Simulation summary

crystal  space group  system  observed  method  remark  result
IrCu8  No. 139  -0.75% [110] uniaxial strain  -  PBEsol  -  average DOS within approximately ±0.2 eV of the Fermi level 0.466 states/eV per atom; E(ε) − E(0) 0.155 meV atom⁻¹; uniaxial normal stress (compression negative) -0.593 GPa
scheelite-type scandium vanadate  No. 88  -  highest zone-centre phonon = 826.1 cm⁻¹ (powder, Raman)  PBEsol  without LO-TO splitting  highest optical phonon frequency at Γ 822 cm⁻¹
NaSrAlF6  No. 149  -  -  SCAN  doubtful: it includes the strain energy of another functional's geometry  formation energy -3.8 eV per atom
PtAlO2  No. 166  -  -  LDA (VWN)  -  average DOS within approximately ±0.2 eV of the Fermi level 0.145 states/eV per atom
NaIn3P2S2  No. 115  -  -  HSE06  -  volume per atom 26 Å³ per atom
CdHgZnSe3  No. 25  -  -  PBEsol+D3(BJ)  -  calculated electronic band gap 0.0 eV
rocksalt lead selenide  -  (110) biaxial strain, ε∥ = +2.4%, ε⊥ = 0  unstrained PbSe (Fm-3m): zone-centre TO phonon = 44 cm⁻¹ (300 K)  PET-OMAD-S (machine-learned potential)  without LO-TO splitting  highest optical phonon frequency at Γ 35 cm⁻¹
Ga3AlP2As2  No. 38  -  -  PBEsol  -  volume per atom 21 Å³ per atom
MoV2S6  No. 148  +2.4% [11-20] uniaxial strain  -  PBEsol+DMFT  -  maximum dynamically screened moment of a d shell in the paramagnetic state 0.410 μ_B; maximum equal-time d-shell moment 1.858 μ_B; quasiparticle mass renormalization 1.336
Li2Cd2PSb  R3m  -  -  SevenNet-0 (machine-learned potential)  without LO-TO splitting  highest optical phonon frequency at Γ 279 cm⁻¹
SnSi3Ge4  No. 160  -  -  PET-OMAD-S (machine-learned potential)  without LO-TO splitting  highest optical phonon frequency at Γ 388 cm⁻¹
bcc tantalum  -  +1.2% [111] uniaxial strain  unstrained Ta (Im-3m): volume = 18.01 Å³/atom (diffraction)  spline MEAM (force field)  -  volume per atom 18 Å³ per atom